Calculated properties

Within PBEsol, Ta6Mo in I4/mmm (at 3 GPa) is found to have a near-Fermi-level density of states (DOS, window half-width ≈ 0.2 eV) of 1.141 states/eV per atom.
Within AM05, Sc2GeO2 in I4/mmm is found to have a near-Fermi-level density of states (DOS, window half-width ≈ 0.2 eV) of 0.278 states/eV per atom.
Within r2SCAN, K₂TaBiSe₆ in R3 (remark: doubtful: the cells may differ in a second way, such as a distortion that only some of them made, so their differences needn't come from the stated change) is found to have a near-Fermi-level density of states (DOS, window half-width ≈ 0.2 eV) of 0.672 states/eV per atom.
Within r2SCAN, CoAuIn in Imma (remark: doubtful) is found to have a near-Fermi-level density of states (DOS, window half-width ≈ 0.2 eV) of 0.523 states/eV per atom.
VCr₂MgB₄ in Pmmm was studied in LDA, where its near-Fermi-level density of states (DOS, window half-width ≈ 0.2 eV) equals 0.436 states/eV per atom.
Within MS2, Mn2B in I4/mcm is found to have a near-Fermi-level density of states (DOS, window half-width ≈ 0.2 eV) of 0.765 states/eV per atom.
Within PBEsol, Ti₅Cd₃ in Cmmm (on the lattice of Ti5In3) (remark: doubtful: the average over energy may be far from the value at the Fermi level itself, and can even change the other way) is found to have a near-Fermi-level density of states (DOS, window half-width ≈ 0.2 eV) of 1.278 states/eV per atom.
Within HSE06, UHg₂ in P6/mmm is found to have a near-Fermi-level density of states (DOS, window half-width ≈ 0.2 eV) of 0.358 states/eV per atom, a near-EF spin polarization of 9.07 % and a largest single-site spin moment (m_max) of 2.790 μ_B.
Within TM, VTa₂TiN₄ in P3m1 (on the lattice of VRu2TiN4) is found to have a near-Fermi-level density of states (DOS, window half-width ≈ 0.2 eV) of 0.411 states/eV per atom.
Within HISS, ScAlSi₂ in P3̄m1 (on the lattice of YAlSi2) (remark: doubtful: the k-mesh, or the interpolation on it, may be too coarse) is found to have a near-Fermi-level density of states (DOS, window half-width ≈ 0.2 eV) of 0.175 states/eV per atom.
Within rVV10, ZrMo₂Se₄Te₂ in Cm (+1.5% biaxial strain in the (010) plane) is found to have a near-Fermi-level density of states (DOS, window half-width ≈ 0.2 eV) of 0.509 states/eV per atom, a strain energy of 2.714 meV per atom and a half-trace of the in-plane stress tensor (compression negative) of 1.183 GPa.
Within PBEsol, Sr₂Cu₂Al in R3̄m is found to have a near-Fermi-level density of states (DOS, window half-width ≈ 0.2 eV) of 0.674 states/eV per atom.
Pt2Co5Ni3 in P3m1 was studied in r2SCAN, where its near-Fermi-level density of states (DOS, window half-width ≈ 0.2 eV) equals 0.946 states/eV per atom, its near-EF spin polarization equals -70.67 % and its largest single-site spin moment (m_max) equals 2.044 μ_B.
Within BEEF-vdW, Zr₂TaNbGe₂ in Immm (+2.4% biaxial strain in the (001) plane, other dimensions held) (remark: doubtful: the average over energy may be far from the value at the Fermi level itself, and can even change the other way) is found to have a near-Fermi-level density of states (DOS, window half-width ≈ 0.2 eV) of 0.526 states/eV per atom.
Within LDA, LuGe in Cmcm (on the lattice of YGe) is found to have a near-Fermi-level density of states (DOS, window half-width ≈ 0.2 eV) of 0.465 states/eV per atom and an average Fermi velocity of 4.996 10⁵ m/s.
Within TM, MnP-type IrSi in Pnma (+0.5% biaxial strain in the (001) plane) is found to have a near-Fermi-level density of states (DOS, window half-width ≈ 0.2 eV) of 0.413 states/eV per atom, a strain energy of 0.696 meV per atom and a half-trace of the in-plane stress tensor (compression negative) of 1.758 GPa.
Within LDA, stannite Cu₂MnSnS₄ (+0.5% uniaxial strain along [001]) is found to have a near-Fermi-level density of states (DOS, window half-width ≈ 0.2 eV) of 0.178 states/eV per atom, a near-EF spin polarization of 27.92 % and a largest single-site spin moment (m_max) of 4.171 μ_B. In experiments on unstrained Cu2MnSnS4 (I-42m), the ordered moment is 4.28 μB (single crystal, for Mn, 2 K, single-crystal neutron diffraction).
CaIrAl₄Si₂ in P4/mmm was studied in HSE12, where its near-Fermi-level density of states (DOS, window half-width ≈ 0.2 eV) equals 0.127 states/eV per atom.
cubic TaC (+0.8% uniaxial strain along [110]) was studied in BLYP, where its near-Fermi-level density of states (DOS, window half-width ≈ 0.2 eV) equals 0.336 states/eV per atom, its average Fermi velocity equals 9.031 10⁵ m/s, its strain energy equals 1.060 meV per atom and its uniaxial stress σ (positive in tension) equals 3.756 GPa.
Within PBEsol, Fe5Pb in Cmmm is found to have a near-Fermi-level density of states (DOS, window half-width ≈ 0.2 eV) of 0.927 states/eV per atom, a near-EF spin polarization of -37.80 % and a largest single-site spin moment (m_max) of 2.515 μ_B.
NbSSe in P3m1 (on the lattice of MoSSe) was studied in MGGAC, where its near-Fermi-level density of states (DOS, window half-width ≈ 0.2 eV) equals 0.841 states/eV per atom.
BaIrRhO₆ in P312 (at 2 GPa) was studied in optPBE-vdW (remark: doubtful: the average over energy may be far from the value at the Fermi level itself, and can even change the other way), where its near-Fermi-level density of states (DOS, window half-width ≈ 0.2 eV) equals 0.680 states/eV per atom.
Cu₇Cd in Fm3̄m (at 10 GPa) was studied in PBEsol, where its near-Fermi-level density of states (DOS, window half-width ≈ 0.2 eV) equals 0.300 states/eV per atom.
Within r2SCAN+D3(BJ), 1T-NbSe₂ in P3̄m1 (+1.5% shear strain between [0001] and [11-20]) is found to have a near-Fermi-level density of states (DOS, window half-width ≈ 0.2 eV) of 0.591 states/eV per atom, an average Fermi velocity of 4.617 10⁵ m/s, a strain energy of 0.282 meV per atom and a shear stress component of 0.275 GPa.
Within TM, W2Mo in Cmcm is found to have a near-Fermi-level density of states (DOS, window half-width ≈ 0.2 eV) of 0.483 states/eV per atom.
NpCuPO in P4/nmm (+1.6% uniaxial strain along [001]) was studied in PBEsol, where its near-Fermi-level density of states (DOS, window half-width ≈ 0.2 eV) equals 1.355 states/eV per atom, its near-EF spin polarization equals 94.79 %, its largest single-site spin moment (m_max) equals 2.688 μ_B, its strain energy equals 1.474 meV per atom and its uniaxial stress σ (positive in tension) equals 2.262 GPa.
Ge₆O in P3̄1m was studied in r2SCAN-L (remark: doubtful), where its near-Fermi-level density of states (DOS, window half-width ≈ 0.2 eV) equals 0.460 states/eV per atom.
Within LDA, L12 PtNi₃ in Pm3̄m (+1.2% shear strain between [110] and [001]) is found to have a near-Fermi-level density of states (DOS, window half-width ≈ 0.2 eV) of 1.658 states/eV per atom, an average Fermi velocity of 2.531 10⁵ m/s, a near-EF spin polarization of -55.58 %, a largest single-site spin moment (m_max) of 0.626 μ_B, a strain energy of 0.911 meV per atom and a shear stress component of 1.945 GPa.
Within OFR2, NbIrSi in P-62m is found to have a near-Fermi-level density of states (DOS, window half-width ≈ 0.2 eV) of 0.773 states/eV per atom.
Within PBEsol, Mg2TiNbIr2Zn2 in P-4m2 is found to have a near-Fermi-level density of states (DOS, window half-width ≈ 0.2 eV) of 0.627 states/eV per atom, a G_VRH of 53.83 GPa, a Young's modulus E in the Hill approximation of 144.9 GPa, a C11 of 250.8 GPa, a C12 of 80.03 GPa and a C13 of 138.5 GPa.
Within MS0, PdNi₂AuIn₂ in Cmmm is found to have a near-Fermi-level density of states (DOS, window half-width ≈ 0.2 eV) of 0.596 states/eV per atom.
WNbS₄ in P6̄m2 was studied in LDA, where its near-Fermi-level density of states (DOS, window half-width ≈ 0.2 eV) equals 0.433 states/eV per atom.